Computed values

| Formula | Space group | System | Functional | Remark | Result | observed |
|---|---|---|---|---|---|---|
| trigonal ZrSi$_{4}$C$_{5}$ | P3m1 | at the lattice parameters of TiSi$_{4}$C$_{5}$ | DFT-PBEsol | - | frequency of the lowest Γ-point optical mode (negative values denote imaginary frequencies) -44.37 cm-1 | - |
| alpha-stannous sulfide | - | -2.25% strain applied along the [010] axis | DFT-HSE06 | without LO-TO splitting | highest phonon wavenumber at q = 0 (without LO–TO splitting) 299 cm-1 | - |
| monoclinic AlGa$_{2}$SbO$_{7}$ | Cm | - | DFT-PBEsol | - | heat of formation -1.85 eV/atom | - |
| tetragonal HgHfPd | P4/nmm | - | DFT-PBEsol | without LO-TO splitting | highest phonon wavenumber at q = 0 (without LO–TO splitting) 171 cm-1 | - |
| orthorhombic LiInSSe | I2$_{1}$2$_{1}$2$_{1}$ | -1.5% strain applied along the [100] axis | DFT-r2SCAN | - | calculated min. direct gap 2.388 eV | - |
| orthorhombic barium zinc oxide (BaZnO$_{2}$) | Cmcm | - | DFT-r2SCAN | - | cell length a 3.479 angstrom; unit cell dimension b 11.99 angstrom; unit-cell parameter c 5.953 angstrom; ρ$_{calc}$ 6.277 g/cm³; nearest-neighbor distance averaged over all atoms 2.175 angstrom; minimum distance from Ba to its nearest neighbors 2.748 angstrom | - |
| rhombohedral MgHgO$_{2}$ | R$\bar{3}$m | P = 4 GPa | DD-r2SCANH | - | calculated band gap 3.66 eV | - |
| L12 FePt$_{3}$ | - | uniaxial [110] strain of +3%, laterally clamped | AM05 | not the ground state | calculated band gap 0.00 eV | - |
| trigonal MgZn$_{7}$S$_{6}$Se$_{2}$ | P3m1 | - | DFT-HSE06 | - | effective mass of electrons 0.19 m_e | - |
| monoclinic B$_{4}$NP$_{2}$As | Cm | - | DFT-PBEsol | doubtful: the gap is so narrow that the bands may be inverted | harmonic mean of the directional hole effective masses 0.275 m_e | - |
| V2WRh | P4/mmm | - | PET-OMat-S (machine-learned potential) | without LO-TO splitting | highest phonon wavenumber at q = 0 (without LO–TO splitting) 299 cm-1 | - |
| NaTiSe2 | I-4m2 | - | SCAN+rVV10 | - | volume per atom 24.1 Å³/atom | - |
| InAl4PAs4 | R3m | +1.5% uniaxial strain along [0001] | DFT-PBEsol | without LO-TO splitting | highest phonon wavenumber at q = 0 (without LO–TO splitting) 420 cm-1 | - |
| Mg3BN3 | P4/mmm | -0.8% biaxial strain in the (001) plane | DFT-PBEsol | - | volume per atom 10.5 Å³/atom | unstrained Mg3BN3 (P63/mmc): volume = 12.46 Å³/atom (diffraction) |
| Sn2STeSe2 | Cm | - | HSE06+D3(BJ) | - | calculated band gap 1.66 eV | - |
| orthorhombic ZnCdBr$_{4}$ | P222$_{1}$ | - | DFT-PBEsol | - | frequency of the lowest Γ-point optical mode (negative values denote imaginary frequencies) 23.01 cm-1; average high-frequency dielectric constant 3.598; orientationally averaged refractive index in the long-wavelength limit 1.897 | - |